{"formula": "CrVO4-type InVO4", "xc": "optB86b-vdW", "E_form [eV atom⁻¹]": -2.18}
{"formula": "bcc Fe", "experiment": "volume = 11.64 Å³/atom (10 K, diffraction)", "xc": "PBE0", "V/N [Å³ per atom]": 12.3}
{"formula": "hcp Zn", "sg": "P63/mmc", "experiment": "highest zone-centre phonon = 4.57 THz (hcp, 80 K, Γ3+ mode)", "xc": "r²SCAN", "remark": "without LO-TO splitting", "ω_max(Γ) [cm^-1]": 151}
{"formula": "Bi1 I1 O4", "sg": "Pca21, #29", "experiment": "volume = 14.96 Å³/atom (296 K, diffraction)", "xc": "r²SCAN+D4", "V/N [Å³ per atom]": 14.8}
{"formula": "tetragonal SrC2", "sg": "I4/mmm, #139", "experiment": "formation enthalpy = -84.5 kJ/mol (tetragonal, 298 K)", "xc": "r²SCANh", "E_form [eV atom⁻¹]": -0.14}
{"formula": "Pb3 Sc5", "sg": "P63/mcm, #193", "experiment": "formation enthalpy = -490 kJ/mol (give or take 0.03, by direct synthesis calorimetry)", "xc": "vdW-DF-cx", "E_form [eV atom⁻¹]": -0.53}
{"formula": "fluorite EuF2", "xc": "HSEsol", "theoretical E_gap [eV]": 2.43}
{"formula": "rutile RuO2", "xc": "GGA-PBEsol", "spin moment at the Ru site [Bohr magnetons]": 0.00}
{"formula": "I5 La1 O16 V1", "sg": "P21/c, #14", "xc": "GGA-PBE", "magnetization M [μ_B/atom]": 0.04}
{"formula": "anatase (TiO2)", "experiment": "volume = 11.35 Å³/atom (298 K, diffraction)", "xc": "BLYP", "V/N [Å³ per atom]": 12.0}
{"formula": "S3 Zr1", "sg": "P21/m, #11", "experiment": "highest zone-centre phonon = 530 cm⁻¹ (298 K, Ag mode, Raman)", "xc": "r²SCAN+rVV10, harmonic", "remark": "without LO-TO splitting", "ω_max(Γ) [cm^-1]": 538}
{"formula": "Ta4AlC3 MAX phase", "experiment": "a = 3.11, c = 24.12 Å (α (413 MAX phase))", "xc": "optB88-vdW", "a-axis length [Å]": 3.140, "c lattice constant [Å]": 24.205}
{"formula": "cubic perovskite KMnF3", "sg": "Pm-3m, #221", "experiment": "shear modulus = 30.96 GPa (perovskite, single crystal, 298 K, Hill average of single-crystal constants, ultrasonic pulse), Poisson's ratio = 0.294 (perovskite, single crystal, 298 K, Hill average of single-crystal constants, ultrasonic pulse), C11 = 114.6 GPa (perovskite, single crystal, 298 K, Brillouin light scattering), C12 = 39.7 GPa (perovskite, 293 K, sound velocity)", "xc": "r²SCAN0", "shear modulus (isotropic average) [GPa]": 33.8, "effective isotropic Young modulus Y [GPa]": 87.9, "ν (polycrystalline)": 0.302, "C11 [GPa]": 138, "C12 [GPa]": 42.0, "C13 [GPa]": 42.0}
{"formula": "Hg2 O4 S1", "sg": "P2/c, #13", "experiment": "formation enthalpy = -1.0986 eV/atom (298 K)", "xc": "B3LYP", "E_form [eV atom⁻¹]": -0.93}
{"formula": "Cr2 N1", "sg": "P-31m, #162", "experiment": "volume = 9.97 Å³/atom (diffraction)", "xc": "AM05", "V/N [Å³ per atom]": 9.3}
{"formula": "Mo2N", "sg": "I41/amd", "xc": "OFR2", "C33 [GPa]": 417, "C44 [GPa]": 46.2, "C66 [GPa]": 156}
{"formula": "Ag1 As1 Se2", "sg": "R-3m, #166", "experiment": "volume = 22.54 Å³/atom (diffraction)", "xc": "r²SCAN", "V/N [Å³ per atom]": 21.4}
{"formula": "chalcopyrite AgFeSe2", "xc": "r²SCAN+D4", "remark": "in its own antiferromagnetic order", "magnetization M [μ_B/atom]": 0.00}
{"formula": "B33 HfPt", "experiment": "formation enthalpy = -1.171 eV/atom (experimental value quoted from Gachon et al.)", "xc": "HSE", "E_form [eV atom⁻¹]": -1.26}
{"formula": "H9 K2 Re1", "sg": "P-62m, #189", "experiment": "volume = 12.30 Å³/atom (diffraction)", "xc": "B3LYP", "V/N [Å³ per atom]": 12.7}
{"formula": "defect chalcopyrite CdIn2Te4", "sg": "I-4", "experiment": "volume = 34.10 Å³/atom (diffraction)", "xc": "r²SCAN0", "V/N [Å³ per atom]": 35.9}
{"formula": "Cl1 F6 Na3 Sn2", "sg": "R-3c, #167", "xc": "LAK", "E_form [eV atom⁻¹]": -2.68}
{"formula": "cubic SrF2", "sg": "Fm-3m, #225", "experiment": "highest zone-centre phonon = 383 cm⁻¹ (fluorite, 300 K)", "xc": "HSEsol", "remark": "without LO-TO splitting", "ω_max(Γ) [cm^-1]": 290}
{"formula": "C1 Cr2 Ga1", "sg": "P63/mmc, #194", "xc": "r²SCAN+rVV10", "remark": "in its own antiferromagnetic order", "magnetization M [μ_B/atom]": 0.00}